C4H2F2N2O3 (P212121): calculated and measured properties

Volume: calculated: r2SCAN+rVV10 10.25 Å³/atom | experiment: 11.04 Å³/atom (294 K, diffraction)